Simulation summary

SrCaTi2O6 in Fm-3m | PBEsol+U | shear modulus (VRH average) 117.1 GPa | polycrystalline Young's modulus (Hill) 288.7 GPa
W2MoCrC4 in Pmm2 | WC | mean density of states in a window of roughly ±0.4 eV centred on E_F 0.245 states/eV per atom
Mg3Cu5 in Amm2, (010) slab, 17.9 Å thick | DFT (PBEsol) | surface formation energy 1.49 J m⁻²
PbBi in P4/mmm, (110) slab, 7.5 Å thick | PW91 (remark: doubtful) | mean density of states in a window of roughly ±0.2 eV centred on E_F 0.593 states/eV per atom
InAlO3 in R3c | DFT (PBE) | calculated E_g 2.35 eV
Al2Ga4P3As3 in P1 | DFT (PBEsol) (remark: doubtful) | effective mass of electrons 0.35 mₑ
In3Ga5Se8 in Cm, two-dimensional structure, 2L | PBE0@PBE | calculated E_g 2.54 eV
Zn5Se4Te in I-4m2, (100) surface, 6.1 Å film | DFT (PBEsol) | surface formation energy 0.41 J m⁻²
TiNiGe in Pnma, (001) slab, 14.1 Å thick | BLYP | workfunction 3.56 eV
NiW in P4/mmm, (110) slab, 9.4 Å thick | DFT (PBE) | mean density of states in a window of roughly ±0.2 eV centred on E_F 0.898 states/eV per atom
TaNb3P2N2 in Pm | PET-OMat-S (machine-learned potential) | formation energy per atom -0.89 eV per atom
Zr3CN2 in Immm | PET-MAD-S 1.6 (machine-learned potential) (remark: without LO-TO splitting) | top zone-centre optical mode 551 cm⁻¹
wurtzite aluminum nitride, neutral lithium interstitial defect (Li_i), 36-atom supercell, Al-rich conditions | DFT (PBEsol) (remark: doubtful: it includes the strain energy of another functional's geometry) | defect formation energy 3.69 eV
TaB in Cmcm | DFT (PBEsol) | atomic volume 11.1 Å³ per atom; vs measured: volume = 11.21 Å³/atom (diffraction)
Mo2CuNiAl8 in P4/mmm | DFT-LDA | atomic volume 16.6 Å³ per atom
Hf2TaSe6 in P-3m1 | rev-vdW-DF2 | mean density of states in a window of roughly ±0.4 eV centred on E_F 0.285 states/eV per atom
indium bismuthide (InBi), slab cut parallel to the (110) plane, film thickness ~10 Å | DFT (PBE) | conduction band minimum below the vacuum level 3.98 eV
MnFePd6 in Fm-3m, neutral vacancy on the iron sublattice (V_Fe), 32-site supercell, all Δμ = 0 relative to the elemental phases | DFT (r2SCAN) (remark: doubtful: it includes the strain energy of another functional's geometry) | defect formation energy 2.04 eV
rock-salt titanium mononitride, (001) slab, 10.5 Å thick | DFT (PBE) | workfunction 2.84 eV; vs measured: TiN (Fm-3m): work function = 3.74 eV
Sn2GeSi in R3m, (11-20) slab, 8.6 Å film with H-terminated surfaces | DFT (PBEsol) | nucleus-to-nucleus film thickness excluding hydrogen atoms 6.423 Å | d_min (non-H atoms only) 2.577 Å
MnCoNi in P3m1 | MEAM (force field) | frequency of the lowest Γ-point optical mode (negative values denote imaginary frequencies) 113.7 cm⁻¹
rock-salt rubidium chloride, neutral interstitial chlorine (Cl_i), 32 atoms/cell | DFT (PBEsol) | maximum site-projected spin moment 0.324 μ_B
chalcopyrite zinc tin phosphide in I-42d | PBE+D3(BJ) | calculated minimum direct band gap 0.983 eV; vs measured: band gap = 1.66 eV (298 K, direct)
corundum-type indium sesquioxide, (0001) slab, 7.3 Å thick | MACE-MPA-0 (machine-learned potential) | surface formation energy 1.07 J m⁻²
HgP4 in P21/c, (010) slab, 13.0 Å thick | DFT (r2SCAN) | conduction band minimum below the vacuum level 4.40 eV
Ti2VFe3 in P-3m1 | rSCAN (remark: doubtful) | mean density of states in a window of roughly ±0.4 eV centred on E_F 0.557 states/eV per atom | DOS spin polarization near E_F 6.09 % | maximum site-projected spin moment 2.089 μ_B
TiNbC in P3m1 | DFT (PBE) | mean density of states in a window of roughly ±0.4 eV centred on E_F 0.801 states/eV per atom
NbW2MoS8 in Pmm2, arsenic on the sulfur site (As_S) (next to 2 Mo and 1 W), 1-in-32 replacement | DFT (r2SCAN) (remark: doubtful) | mean density of states in a window of roughly ±0.4 eV centred on E_F 0.280 states/eV per atom
Al4As3PO16 in I-4 | DFT (PBEsol) | density ρ 2.629 g/cm^3 | average nearest-neighbor distance 1.671 Å | a 7.205 Å | length of lattice vector c 15.08 Å | average nearest-neighbor distance around As (CN = 4) 1.695 Å | average nearest-neighbor distance around P (CN = 4) 1.536 Å
SnS2 in I-42d, (110) surface, 9.5 Å film | DFT-LDA | conduction band minimum below the vacuum level 5.14 eV; vs measured: SnS2 (P-3m1): electron affinity = 4.16 eV (single crystal, 300 K, slight surface contamination, possible band bending, XPS and IPES)
Sr2LaRuO6 in R-3 | DFT (PBEsol) (remark: not the ground state) | maximum site-projected spin moment 1.508 μ_B
ilmenite cadmium metastannate in R-3 | DFT (r2SCAN) | formation energy per atom -1.67 eV per atom